[DFT-PBEsol] NaZnSb (P4/nmm): cell volume per atom = 23.6 Å³/atom; vs lab value: volume 24.61 Å³/atom (diffraction)
[MACE-MPA-0 (machine-learned potential)] MgGeO3 (C2/m): cell volume per atom = 10.5 Å³/atom; vs lab value: MgGeO3 (C2/c): volume 10.88 Å³/atom (293 K, diffraction)